Calculated properties

* monoclinic Mo3O6V in Pc: r²SCAN+U heat of formation -2.1 eV/atom
* ullmannite-type BiIrTe: r²SCAN+rVV10 heat of formation -0.3 eV/atom
* tetragonal CuNiO2 in I41/amd: r2SCAN meta-GGA heat of formation -0.9 eV/atom
* rhombohedral Ca3F4Mn2N2 in R-3m: r2SCAN meta-GGA heat of formation -2.6 eV/atom
* tetragonal Cs2F4Hg in I4/mmm: r2SCAN meta-GGA heat of formation -2.4 eV/atom
* orthorhombic Br2Pd in Pnnm: r2SCAN meta-GGA heat of formation -0.4 eV/atom [expt.: formation enthalpy = -104 kJ/mol, or -0.359 eV/atom (PdCl2 type)]
* orthorhombic Na3O4V in Pmn21, without spin polarization: r²SCAN+U heat of formation -2.3 eV/atom [expt.: Na3O4V (phase not stated): formation enthalpy = -420 kcal/mol (298 K)]
* trigonal BHgTi in P-3m1: DFT (PBE) heat of formation -0.5 eV/atom
* trigonal F2V in P-31m: r²SCAN+U heat of formation -3.0 eV/atom
* hexagonal IrPb3Rb in P63/mmc: r²SCAN+rVV10 heat of formation 0.0 eV/atom
* orthorhombic CoO4Ta in Cmm2: r²SCAN+U heat of formation -2.3 eV/atom
* orthorhombic GeMgSr in Pnma: HSE06 hybrid DFT heat of formation -0.6 eV/atom
* tetragonal Cl6Mn2Zn in P42/mnm: r²SCAN+U heat of formation -1.5 eV/atom
* ClF2 in P-1: r²SCAN+rVV10 heat of formation -0.7 eV/atom
* orthorhombic NbO2 in Pbca: r2SCAN meta-GGA heat of formation -2.8 eV/atom [expt.: NbO2 (I41/a): formation enthalpy = -796 kJ/mol (298 K, thermochemical tables)]
* orthorhombic BaBrSb in Pnma: r2SCAN meta-GGA heat of formation -1.7 eV/atom
* Na2Mg(CO3)2 in R-3: DFT (PBE) heat of formation -1.9 eV/atom
* orthorhombic Cr2NaO4 in Cmcm: r2SCAN meta-GGA heat of formation -2.2 eV/atom
* UGa2Al in P4/mmm: r2SCAN meta-GGA heat of formation -0.4 eV/atom
* YCr4Al8 in I4/mmm: DFT (PBE) heat of formation -0.2 eV/atom
* LiMnO2 in C2/c: r2SCAN meta-GGA heat of formation -2.2 eV/atom [expt.: LiMnO2 (Pmmn): formation enthalpy = -839.4 kJ/mol (powder, 300 K)]
* rhombohedral F6HfPb in R-3m: r2SCAN meta-GGA heat of formation -3.5 eV/atom
* orthorhombic BeO in Pbam: r2SCAN meta-GGA heat of formation -3.0 eV/atom [expt.: BeO (P63mc): formation enthalpy = -609.4 kJ/mol (298 K)]
* orthorhombic C6CsN3 in Cmcm: r²SCAN+rVV10 heat of formation -0.1 eV/atom